DFT results

Within r2SCAN+rVV10, the LaZnPO (100) surface (P4/nmm) (6.0 Å film) is found to have a surface energy of 1.24 J/m2.
A Ta-on-Ti substitution (site 1 of 5) in TiAl (P3m1) (1 in 20) was studied in r2SCAN+SOC, where its density of states within about 0.4 eV of the Fermi level equals 0.818 states/eV per atom.
A neutral vacant Al site (next to 2 As and 2 Sb) in In4Al4As3Sb5 (Cm) (32-atom cell) was studied in DFT-r2SCAN, where its mean outward shift of the defect site's first shell of neighbours equals -0.222 Å and its largest shift of a host atom equals 0.510 Å.
the Ca3Zn2Ga (110) surface (P4/mmm) (10.2 Å film) was studied in DFT-r2SCAN (remark: doubtful), where its density of states within about 0.2 eV of the Fermi level equals 0.513 states/eV per atom.
Within DFT-HSE06, the (10-10) surface of Zr3N (R-3c) (8.1 Å film) (remark: doubtful: it includes the strain energy of another functional's geometry) is found to have a surface energy of 2.08 J/m2.
Within N12, the In6N3PAs2 (10-10) surface (P31m) (5.8 Å film) is found to have a computed band gap of 0.45 eV.
Hf2Ti2SnS10 (C2/m) was studied in rev-vdW-DF2, where its hole mass (harmonic mean over directions) equals 0.781 m_e.
Within DFT-PBEsol, the Ti3NbFe2 (110) surface (P4/mmm) (10.4 Å film) is found to have a density of states within about 0.2 eV of the Fermi level of 0.824 states/eV per atom.
Within PET-OMat-S (machine-learned potential), the La2Pd4InAl (10-10) surface (P-3m1) (7.8 Å film) is found to have a surface energy of 1.17 J/m2.
A neutral vacant Ge site (site 3 of 3) in La2Rh3ZnGe4 (P-4m2) (30-atom cell) was studied in r2SCAN+D3(BJ)-ATM, where its density of states within about 0.4 eV of the Fermi level equals 0.572 states/eV per atom.
SnAg2InBi (P3m1) was studied in DFT-r2SCAN, where its density equals 8.572 g/cm³, its mean distance to the nearest neighbour equals 2.868 Å, its lattice constant a equals 4.652 Å, its lattice constant c equals 13.61 Å and its mean distance from Ag to its 5 nearest neighbours equals 2.852 Å.
SrZnBiSb (I4/mmm) was studied in SG4 (remark: doubtful: it includes the strain energy of another functional's geometry), where its formation energy equals -0.52 eV/atom.
A (110)-oriented film of Co4Ni (about 8 Å thick ({210} on the underlying cubic axes)) was studied in DFT-PBEsol, where its lattice constant a equals 3.475 Å, its lattice constant b equals 7.722 Å, its mean distance to the nearest neighbour equals 2.360 Å and its height between the outermost atoms equals 6.727 Å.
Within DFT-r2SCAN, a Cd-on-vanadium substitution in scheelite-type ScVO4 (I41/a) (1 in 4) is found to have a computed widest gap near the Fermi level of 1.520 eV and a computed gap between filled and empty levels of 1.520 eV. Experiment gives undoped ScVO4 (I41/amd) an optical gap of 3.49 eV (77 K, lowest band of the luminescence excitation spectrum).
Zn substituting for Ga in LaPd4Ga (Cmmm) (1 in 6) was studied in DFT-r2SCAN, where its density of states within about 0.4 eV of the Fermi level equals 0.324 states/eV per atom.
Within DFT-HSE06, rock-salt SrPo is found to have a computed smallest direct gap of 2.349 eV.
Ta16Ru2C9 (R3m) (far pair) was studied in HSEsol (remark: doubtful: it includes the strain energy of another functional's geometry), where its interaction energy of the pair (negative for attraction) equals 0.078 eV.
Within OFR2, the (110) surface of AgTeSe4 (P2/c) (7.9 Å film) (remark: doubtful: it includes the strain energy of another functional's geometry) is found to have a surface energy of 0.10 J/m2.
Within rev-vdW-DF2, BaPdGeSi2 (I4mm) (remark: without LO-TO splitting) is found to have a highest zone-center phonon of 288 cm-1.
the Pd5Ag (101) surface (P4/mmm) (10.7 Å film) was studied in DFT-r2SCAN, where its density of states within about 0.2 eV of the Fermi level equals 1.558 states/eV per atom.
SrNiAs2 (Cmcm) was studied in DFT-HSE06 (remark: doubtful: it includes the strain energy of another functional's geometry), where its formation energy equals -0.78 eV/atom.
Within RS-DDH, a Bi-on-Mn substitution in βII-Li2MnSiO4 (1 in 4) is found to have a computed gap between filled and empty levels of 2.936 eV, a net spin moment of the cell of 16 μB and a largest spin moment on one atom of 4.321 μB.
Within DFT-r2SCAN, the W4Mo4Cr (100) surface (Fmmm) (8.8 Å film) is found to have a work function of 4.77 eV.
Cr2Ti3Hf2N7 (R3m) was studied in AM05, where its density of states within about 0.4 eV of the Fermi level equals 0.375 states/eV per atom, its spin polarisation near the Fermi level equals -6.00 % and its largest spin moment on one atom equals 2.197 μB.
Within DFT-PBEsol, the Hf4In2BN (10-10) surface (P-3m1) (5.8 Å film) is found to have a work function of 4.16 eV.
The (100) surface of LaBi2Sb2 (Cmcm) (9.0 Å film) was studied in HISS (remark: doubtful: it includes the strain energy of another functional's geometry), where its surface energy equals 0.50 J/m2.
A Si-on-In substitution in La3InO (R-3m) (1 in 7) was studied in DFT-PBEsol, where its density of states within about 0.4 eV of the Fermi level equals 0.729 states/eV per atom.
Within DFT-r2SCAN, the In4Bi (001) surface (C2/m) (5.5 Å film) is found to have a surface energy of 0.31 J/m2.
The (100) surface of ZrFeNiSi2 (I-4m2) (7.4 Å film) was studied in DFT-PBEsol, where its work function equals 4.49 eV.
the V9Ir (100) surface (C2/m) (12.0 Å film) was studied in HSEsol, where its computed band gap equals 0.00 eV.
Within DFT-HSE06, Sc6P2As3Sb (P-1) is found to have a density of states within about 0.4 eV of the Fermi level of 0.097 states/eV per atom.
A neutral vacant Ag site in Pd2AgCuIn (R3m) (35-atom cell, from the pure elements) was studied in DFT-PBEsol, where its formation energy equals 1.47 eV.